compound & symmetry & system & lab value & method & remark & bulk modulus [GPa] \\
\hline
ScSb & P213 & - & ScSb (Fm-3m): bulk modulus 58 GPa & PET-OMat-S (machine-learned potential) & - & 67 \\
Ta5TiGa2C2 & Amm2 & - & - & r2SCAN & - & 222 \\
Rh3MnAs4 & Pm & - & - & MACE-MPA-0 (machine-learned potential) & - & 118 \\
Cd2HfZrN4 & P2/m & lattice fixed to that of Mg2HfZrN4 & - & r2SCAN & - & 315 \\
BaZrN2 & R-3m & - & - & SevenNet-0 (machine-learned potential) & - & 134 \\
W3Mo4 & Fmm2 & - & - & EAM (force field) & - & 286 \\
α-Ge & - & - & bulk modulus 77.8 GPa (diamond, single crystal, from stiffness constants) & PBEsol & - & 67 \\
Ti2HfMoC4 & C2/m & lattice fixed to that of Ti2VMoC4 & - & r2SCAN & - & 387 \\
MgNbOsAl & F-43m & - & - & N12 & - & 176 \\
Na2AlNiO4 & P2/m & - & - & MACE-MPA-0 (machine-learned potential) & not the ground state & 105 \\
Ba4Pd & Pm-3m & - & - & HSE06 & - & 14 \\
Mn2Fe5Ni & P4mm & - & - & MACE-MPA-0 (machine-learned potential) & - & 130 \\
CaPdPO6 & P312 & lattice fixed to that of BaPdPO6 & - & PBEsol & - & 55 \\
MgCuAgI4 & Ama2 & - & - & GFN1-xTB (tight binding) & - & 16 \\
FeSi-type MnSi & - & - & bulk modulus 167 GPa (X-ray diffraction in a diamond anvil cell) & PBEsol & - & 219 \\
rocksalt NbN & - & - & bulk modulus 348 GPa & MACE-MPA-0 (machine-learned potential) & - & 335 \\
ZrInAl2 & P4/mmm & - & - & MACE-MPA-0 (machine-learned potential) & - & 92 \\
WFePt6 & P4/mmm & - & - & MACE-MPA-0 (machine-learned potential) & - & 276 \\
ordered PtSe1.2Te0.8 & P-3m1 & - & - & r2SCAN+rVV10 & - & 52 \\
Ba2TiSnO6 & P4/mmm & - & - & rigid-ion Morse (force field) & - & 158 \\
Ag3Co3Al & R3m & - & - & SevenNet-l3i5 (machine-learned potential) & - & 119 \\
Li2ReCl6 & P-31m & lattice fixed to that of Li2ReBr6 & - & LDA & - & 4 \\
CuIn3P2Te2 & P-4m2 & - & - & PET-MAD-S 1.6+D3(BJ) (machine-learned potential) & - & 58 \\
Ni7Cu3 & C2/m & - & - & MACE-MPA-0 (machine-learned potential) & - & 174 \\